First-principles data

Q: What does r²SCAN with spin-orbit coupling give for AcLuSe3 (Pnma)?
A: The electronic band gap Eg at the r²SCAN+SOC level is 2.38 eV.

Task: estimate the r2SCAN result for the (010) surface of BeSiAsP (Cc).
Answer: γ_surf 1.09 J/m²

Q: What does HSE06 give for MnSn2O5 (P-1)?
A: The calculated direct gap Eg^dir is 1.86 eV, the calculated density is 6.30 g cm⁻³ and the energy relative to competing phases is 44 meV/atom.

Task: estimate the r²SCAN+rVV10 result for Sr4PdSe3 (R-3m).
Answer: total magnetic moment per atom 0.00 Bohr magnetons per atom

Experimentally, CaF2 (Fm-3m) has a band gap of 12.0 eV.
Task: estimate the r2SCAN result for alpha-CaF2.
Answer: calculated Eg 8.03 eV

Task: estimate the r2SCAN result for Nb4PS4 (I4/mcm).
Answer: V/N 27.9 Å^3/atom

Q: What does HSE06 give for Zn5Ba4As4O3 (C2221)?
A: The calculated Eg is 0.93 eV.

Q: What does r2SCAN give for Y2Ca5O8 (C2/m)?
A: The E_form is -3.38 eV/atom.

Q: What does PBEsol give for Ti2V9Se16 (P-1)?
A: The V/N is 17.9 Å^3/atom.

Task: estimate the r²SCAN+rVV10 result for Al3CaRbSi5O16 (P3).
Answer: total magnetic moment per atom 0.00 Bohr magnetons per atom

Task: estimate the r2SCAN result for Ga2Ta6NaC5 (P3m1) (remark: the magnetic order is undecided).
Answer: largest atomic magnetic moment 0.07 μB, μ0M 0.02 T, magnitude of the spin polarisation of the Fermi-level density of states 7 % and energy by which FM order is favored over the best competing order 2 meV per magnetic atom

Q: What does r2SCAN give for Hf2CP (P63/mmc)?
A: The E_form is -1.24 eV/atom.

Task: estimate the r²SCAN+rVV10 result for V19Te16 (Pm).
Answer: total magnetic moment per atom 0.08 Bohr magnetons per atom

Task: estimate the r2SCAN result for AuCo8 (I4/mmm).
Answer: shear modulus 92 GPa and Young modulus 239 GPa

Task: estimate the r2SCAN result for HgRh2Mg2 (Cmcm).
Answer: V/N 16.1 Å^3/atom

Q: What does PBEsol give for Li6Sr2HgO6 (R-3)?
A: The V/N is 11.4 Å^3/atom.